Calculated properties

r2SCAN+U run on AlCrF6 [R-3] finished: theoretical band-gap energy = 3.9 eV
r²SCAN run on ordered Ga0.5Al0.5F2(100) surface [Cc] finished: E_surf = 0.5 J/m²
r2SCAN+rVV10 run on Sr2PrY2As4Br [R-3m] finished: B_0 = 56 GPa
r2SCAN+rVV10 run on AlOF (aluminum oxyfluoride) [R3m], (0001) face finished: E_surf = 0.2 J/m²
r²SCAN run on Co4Ni4Pd [I4/mmm] finished: total magnetic moment per atom = 1.2 μB per atom
r²SCAN run on TlPbLaSi3O9(010) surface [P-1] finished: ionization potential = 6.0 eV
HSE run on CaLuAgTe3 [R3m] finished: theoretical band-gap energy = 1.6 eV
r²SCAN run on Mn2CoSn [Imm2] finished: total magnetic moment per atom = 0.0 μB per atom; vs measured: Mn2CoSn (F-43m): saturation moment per atom = 0.745 μB (polycrystal, 5 K, SQUID)
Boltzmann equation in r2SCAN run on scheelite-type lithium scandium tetrafluoride, temperature: 300 finished: orientationally averaged κ_lat at 300 K from r2SCAN = 5.1 W m-1 K-1, κ_lat along the lowest-conductivity axis (T = 300 K, BTE, r²SCAN) = 5.04 W m-1 K-1, ratio of maximum to minimum directional lattice thermal conductivity at 300 K from the Boltzmann transport equation with the r2SCAN functional = 1.04, r2SCAN Boltzmann-equation mean phonon linewidth relative to frequency at 300 K = 3.35 %, wave-like tunneling fraction of the lattice thermal conductivity at 300 K from the Boltzmann transport equation with r2SCAN = 16.87 %
Boltzmann equation in r2SCAN run on BaZn2As2 [P-3m1], temperature: 300 finished: directionally averaged lattice thermal conductivity κ_L at 300 K from the r2SCAN phonon BTE = 3.99 W m-1 K-1, κ_lat along the lowest-conductivity axis (T = 300 K, BTE, r²SCAN) = 2.95 W m-1 K-1, ratio of maximum to minimum directional lattice thermal conductivity at 300 K from the Boltzmann transport equation with the r2SCAN functional = 1.53, r2SCAN Boltzmann-equation mean phonon linewidth relative to frequency at 300 K = 2.31 %, wave-like tunneling fraction of the lattice thermal conductivity at 300 K from the Boltzmann transport equation with r2SCAN = 2.98 %
r²SCAN run on brannerite-type ZnV2O6 [C2/m] finished: rigidity modulus = 37 GPa, elastic modulus (E) = 93 GPa
r2SCANh run on Ra4Ba2Hf5TiO18 [C2/m] finished: ΔE_f = -3.6 eV per atom
r2SCAN+rVV10 run on LiNiAl2 [Fm-3m] finished: density = 4.02 g/cm³, energy relative to competing phases = -17 meV atom⁻¹, E_coh = 3.98 eV per atom, D(E_F) = 0.24 per eV per atom
r²SCAN run on Cd2Nb2O7 (cadmium pyroniobate) [Fd-3m] finished: B_0 = 165 GPa
optB86b-vdW run on PSe2 [P-3m1] finished: density = 4.88 g/cm³, D(E_F) = 0.42 per eV per atom
r²SCAN run on BePt2S3 [I-4m2] finished: ΔE_f = -0.7 eV per atom
r2SCAN+rVV10 run on In3GaBi4 [P-43m] finished: total magnetic moment per atom = 0.0 μB per atom
r²SCAN run on ScWC2(10-12) surface [P6_3/mmc] finished: E_surf = 2.1 J/m²
Boltzmann equation in r2SCAN+U run on AlCrO2(OH)2 [Pm], temperature: 300, grain: 20 (remark: without scattering by spins) finished: r2SCAN+U BTE lattice thermal conductivity κ_lat at 300 K, averaged over x, y and z = 32.41 W m-1 K-1, smallest principal value of the lattice thermal conductivity tensor at 300 K from the Boltzmann transport equation with r²SCAN+U = 25.76 W m-1 K-1, κ_L,max/κ_L,min at 300 K from the r²SCAN+U phonon BTE = 1.64, mean phonon thermal conductivity κ_ph at 300 K and 20 nm grain size calculated using r2SCAN with a Hubbard U correction = 11.0 W m-1 K-1
r²SCAN run on V2Ir2Ge9 [Imm2] finished: density = 7.29 g/cm³, energy relative to competing phases = 28 meV atom⁻¹, E_coh = 4.73 eV per atom
Boltzmann equation in r2SCAN run on Cu2BeSiS4 [I-42m] finished: wave-like tunneling fraction of the lattice thermal conductivity at 300 K from the Boltzmann transport equation with r2SCAN = 1.71 %, ratio of maximum to minimum directional lattice thermal conductivity at 300 K from the Boltzmann transport equation with the r2SCAN functional = 1.14, κ_lat along the lowest-conductivity axis (T = 300 K, BTE, r²SCAN) = 9.19 W m-1 K-1, r2SCAN Boltzmann-equation mean phonon linewidth relative to frequency at 300 K = 2.12 %, orientationally averaged κ_lat at 300 K from r2SCAN = 10.0 W m-1 K-1
r2SCAN+rVV10 run on K2OsO2F4 [I4/mmm] finished: total magnetic moment per atom = 0.0 μB per atom
r2SCAN's bands fitted to HSE06's (with spin-orbit coupling) run on La4Si3 [I-43d], temperature: 600, bands: hse06, doping: 19 finished: band gap (+) or band overlap (−) of the band structure used, in HSE06 with SOC = -0.27 eV
r2SCAN+rVV10 run on Zr3Ag [Fm-3m] finished: largest atomic magnetic moment = 0.69 Bohr magnetons, μ_0M = 0.00 T, magnitude of the spin polarization at the Fermi level = 0.00 %, magnetic energy difference ΔE = E_other − E_FM (lowest-energy other order) = -7.9 meV per magnetic atom
r2SCAN+rVV10 run on CsInSb4 [C2], temperature: 300 finished: lattice thermal conductivity along the c axis at 300 K (BTE, r2SCAN) = 0.44 W m-1 K-1
PBEsol, with HSE06's band energies run on ZnGa2GeAs4 [I-42m], carriers: both finished: thermopower magnitude at an electron density of 10¹⁸ cm⁻³ from the same model = 160 uV/K, HSE06 electron DOS effective mass = 0.09 m₀, μ_h (best axis, full matrix elements) = 660 cm²/Vs, μ_h ⊥ c (tetragonal, trigonal or hexagonal) = 570 cm²/Vs, hole mobility parallel to the c axis of a uniaxial crystal = 660 cm²/Vs, hole mobility weighted by the density-of-states effective mass to the power 3/2 = 150 cm²/Vs
r2SCAN+rVV10 run on LiTaSe2 [R3m] finished: atomic volume = 18 Å^3/atom
r²SCAN run on Cd2Hf7O16 [R-3] finished: ΔE_f = -3.3 eV per atom
G0W0 with spin-orbit coupling run on NaLiCa4Sb2O2 [Pmm2] finished: theoretical band-gap energy = 2.1 eV
r²SCAN run on Sc3InO6 [R3], temperature: 900, carriers: electrons, doping: 19 finished: n-type power factor anisotropy at 900 K (AMSET, best-axis peak over worst-axis value at the same doping) = 1.1, zT_max (n-type, 900 K, assumed κ_lat) = 0.22, conduction-band deformation potential = 4.2 eV, ε_∞ used in AMSET = 4.4, relative permittivity ε_r (static, AMSET input) = 17.0, effective polar optical phonon energy = 82 meV
r2SCAN+rVV10 run on BiTh2Te3 [P-4m2] finished: density = 9.43 g/cm³, energy relative to competing phases = 108 meV atom⁻¹, E_coh = 4.90 eV per atom, D(E_F) = 0.51 per eV per atom
r²SCAN run on wurtzite aluminum antimonide, temperature: 300 finished: lattice thermal conductivity along the c axis at 300 K (BTE, r2SCAN) = 48.91 W m-1 K-1; vs measured: AlSb (cubic, F-43m): thermal conductivity = 0.57 W/(cm K) (300 K)